Calculated properties

Compound, Space group, System, Functional, Remark, Result, measured
Ta3WS6, No. 146, -, r2SCAN, "doubtful: the average over energy may be far from the value at the Fermi level itself, and can even change the other way", density of states within about 0.2 eV of the Fermi energy 0.512 states/eV per atom, -
Zr2FeIr, No. 123, up-up-down spin configuration, r2SCAN, -, calculated VBM–CBM gap 0.00 eV, -
Pt3Te2, R32, -, WC, -, density of states within about 0.2 eV of the Fermi energy 0.333 states/eV per atom, -
Mg6TiO8, No. 225, -, PBEsol, -, energy at which optical absorption first reaches 10 per micrometre 3.763 eV; reflectance at 589 nm 10.87 %; optical constant n at 589 nm 1.984; Im(ñ) at 589 nm 0.000; optical constant n at 193 nm 2.186; Im(ñ) at 193 nm 0.451, -
ZrMoSi2C4, No. 156, -, HSE06, -, calculated VBM–CBM gap 0.00 eV, -
Ta3W3Mo2, No. 71, +2.4% uniaxial strain parallel to [001], r2SCAN, -, density of states within about 0.2 eV of the Fermi energy 0.487 states/eV per atom; strain energy per atom 8.506 meV atom⁻¹; uniaxial stress σ (positive in tension) 6.580 GPa, -
Zr2Ir3CuSi4, No. 115, +1% biaxial strain parallel to (001), optPBE-vdW, -, density of states within about 0.2 eV of the Fermi energy 0.469 states/eV per atom; strain energy per atom 0.804 meV atom⁻¹; mean in-plane stress (negative in compression) 0.882 GPa, -
Nb2Co4Al3, No. 164, -, LDA, -, net spin moment 0.15 μB per atom, -
LaIrAg, No. 74, -, HISS+SOC, -, density of states within about 0.2 eV of the Fermi energy 0.313 states/eV per atom, -
Pd5Pt, No. 189, at the lattice parameters of Pd5Ni, MACE-MPA-0 (machine-learned potential), -, bulk modulus 204 GPa, -
Au2Mg, No. 194, -, SevenNet-l3i5 (machine-learned potential), -, ΔHf -0.47 eV atom⁻¹, -
Hg2GeSiAs4, P1, -, PET-OMat-S (machine-learned potential), -, volume 26.2 Å3/atom, -
CsLiCdSe2, No. 10, -, PBEsol, doubtful: it relaxed to a cell whose proportions differ from the given one's by over 8%, relative energy vs. I-4m2 ordering 12.63 meV atom⁻¹, -
Ir3Pt2Ag, No. 8, -, SevenNet-0 (machine-learned potential), -, lowest zone-center optical phonon frequency (negative if imaginary) 52.89 1/cm, -
C10H15N3O8, No. 1, at a pressure of 2 GPa, rVV10, doubtful, direction-averaged hole mass mh (harmonic mean) 5.070 m_e, -
C12H28NiP2Se4, No. 14, at a pressure of 1.5 GPa, r²SCAN+rVV10, -, volume 9.5 Å3/atom, "C12H28NiP2Se4 (P21/c) at ambient pressure: volume = 10.85 Å³/atom (100 K, diffraction)"